With DFT (r2SCAN), we obtain for Ba₂Tb₂Cu₂Ti₂O₁₁ (space group P4/mmm, No. 123) an atomic volume of 12.4 Å³ per atom.

With DFT (r2SCAN), we obtain for Mg2Ni2AuZn5 (space group P4/mbm) an atomic volume of 14.7 Å³ per atom.

Calculations on KTaWO₆ (potassium tantalum tungsten oxide) (space group Ima2, No. 46) with DFT (r2SCAN) yield an atomic volume of 15.7 Å³ per atom.

Calculations on KYB₁₂ (potassium yttrium boride) (space group Fm3̄m, No. 225) with DFT (r2SCAN) yield an atomic volume of 10.2 Å³ per atom.

Calculations on Ti₄InC₃ (titanium indium carbide) (space group P6₃/mmc, No. 194) with DFT (r2SCAN) yield an atomic volume of 12.6 Å³ per atom.

With r²SCAN+U, we obtain for K₄La₃PuO₈ (potassium lanthanum plutonium oxide) (space group R3̄m, No. 166) an atomic volume of 18.3 Å³ per atom.

Calculations on Ca₂RhIn₆ intermetallic (space group P3̄m1, No. 164) with DFT (r2SCAN) yield an atomic volume of 24.5 Å³ per atom.

With DFT (r2SCAN), we obtain for Sc₂NiP (scandium nickel phosphide) (space group Amm2, No. 38) an atomic volume of 16.7 Å³ per atom.

With DFT (r2SCAN), we obtain for Ir₇Ga intermetallic (space group Fm3̄m, No. 225) an atomic volume of 14.2 Å³ per atom.

With DFT (r2SCAN), we obtain for Rb₂AsO₃F (space group Pnma, No. 62) an atomic volume of 19.7 Å³ per atom.

With DFT (r2SCAN), we obtain for BaGaIrO₆ (barium gallium iridium oxide) (space group P312, No. 149) an atomic volume of 14.8 Å³ per atom.

Calculations on La₆PtSe₅ (lanthanum platinum selenide) (space group C2/m, No. 12) with r²SCAN+rVV10 yield an atomic volume of 28.2 Å³ per atom.

With DFT (r2SCAN), we obtain for InTaO₄ (indium orthotantalate) (space group Cmmm, No. 65) an atomic volume of 12.3 Å³ per atom. When InTaO4 (P2/c) is measured, the volume is 11.98 Å³/atom (diffraction).

With DFT (r2SCAN), we obtain for Rh₁₈Zn₁₁B₈ (rhodium zinc boride) (space group P4/mbm, No. 127) an atomic volume of 12.1 Å³ per atom. In experiments on it, the volume is 12.14 Å³/atom (diffraction).

Calculations on La₂Rh₄BiAs₃ (lanthanum rhodium bismuth arsenide) (space group P4̄m2, No. 115) with DFT (r2SCAN) yield an atomic volume of 19.7 Å³ per atom.

Calculations on RuRhIn₂ intermetallic (space group Fm3̄m, No. 225) with DFT (r2SCAN) yield an atomic volume of 16.4 Å³ per atom.

With DFT (r2SCAN), we obtain for LaThNi2 (space group P21/m) an atomic volume of 22.2 Å³ per atom.

With r²SCAN+rVV10, we obtain for Ba₄PI₃ (space group Cmmm, No. 65) an atomic volume of 40.5 Å³ per atom.

Calculations on La2CoRhO6 (space group P21/c) with r²SCAN+U yield an atomic volume of 12.4 Å³ per atom.

With DFT (r2SCAN), we obtain for MgB (space group R-3m) an atomic volume of 12.6 Å³ per atom.

With DFT (r2SCAN), we obtain for Y12Co6Pb (space group Im-3) an atomic volume of 24.3 Å³ per atom.

With DFT (r2SCAN), we obtain for Ba₂InPuO₆ (barium indium plutonium oxide) (space group P1̄, No. 2) an atomic volume of 15.6 Å³ per atom.

With r²SCAN+rVV10, we obtain for Cs₂CrSe₂S (space group C2/c, No. 15) an atomic volume of 32.5 Å³ per atom.

Calculations on Rb3Y3NbS8 (space group R-3m) with r²SCAN+rVV10 yield an atomic volume of 27.6 Å³ per atom.

Calculations on LaIrSiH (space group P4/nmm, No. 129) with DFT (r2SCAN) yield an atomic volume of 16.9 Å³ per atom.

Calculations on La2NiNpS5 (space group Cmc21) with DFT (r2SCAN) yield an atomic volume of 22.4 Å³ per atom.

With DFT (r2SCAN), we obtain for Mg₂Pt₂Zn intermetallic (space group Immm, No. 71) an atomic volume of 17.0 Å³ per atom.

With r²SCAN+U, we obtain for Sr₂NdCu₂NbO₈ (space group I4/mcm, No. 140) an atomic volume of 12.7 Å³ per atom.

Calculations on C₄H₄CuN₄O₆ (space group Pmna, No. 53) with r²SCAN+rVV10 yield an atomic volume of 10.2 Å³ per atom. In the lab, it shows a volume of 10.50 Å³/atom (100 K, diffraction).

With DFT (r2SCAN), we obtain for RhCuSn₄ intermetallic (space group I4₁/amd, No. 141) an atomic volume of 21.5 Å³ per atom.

Calculations on Ta₃Cr₃N (tantalum chromium nitride) (space group Fd3̄m, No. 227) with DFT (r2SCAN) yield an atomic volume of 13.2 Å³ per atom.

Calculations on Cu₄AgBi intermetallic (space group F4̄3m, No. 216) with DFT (r2SCAN) yield an atomic volume of 15.0 Å³ per atom.